At the DFT (r2SCAN) level, Zn<sub>4</sub>GeSTe<sub>4</sub> (I4mm, #107) shows a theoretical band gap E<sub>g</sub> of 0.00 eV.
According to mTASK, Rb<sub>2</sub>PbCl<sub>4</sub> (C2/m, #12) has a theoretical smallest direct gap of 5.409 eV.
According to WC, AgIn2LaBi2 (P-3m1) (on the lattice of AgLi2LaBi2) has a mean density of states in a window of roughly ±0.2 eV centred on E<sub>F</sub> of 0.570 states/eV per atom.
According to DFT-PBEsol, Ag<sub>2</sub>GeS<sub>3</sub> (Cc, #9) has a theoretical band gap E<sub>g</sub> of 0.32 eV. Measurements on Ag2GeS3 (Cmc21) find a band gap of 1.98 eV (optical absorption edge).
According to SOGGA, NaAuTe2 (C2/m) (+1% biaxial strain in the (001) plane) has a mean density of states in a window of roughly ±0.2 eV centred on E<sub>F</sub> of 0.186 states/eV per atom, a mean magnitude of the group velocity on the Fermi surface of 8.165 10⁵ m/s, an energy difference ΔE with respect to the unstrained lattice of 1.000 meV/atom and a half-trace of the in-plane stress tensor (compression negative) of 0.562 GPa.
According to optB88-vdW, CsZnP (P-6m2) has a theoretical band gap E<sub>g</sub> of 0.85 eV.
According to SOGGA, FeIr<sub>2</sub>Zn (P4/mmm, #123) (remark: not the ground state) has a bulk elastic modulus of 256 GPa.
At the mBJ level, GeSi<sub>2</sub>O<sub>6</sub> (C222, #21) (biaxially strained by +0.8% in the (001) plane) (remark: doubtful) shows a hole conductivity effective mass (directional harmonic mean) of 4.325 m₀.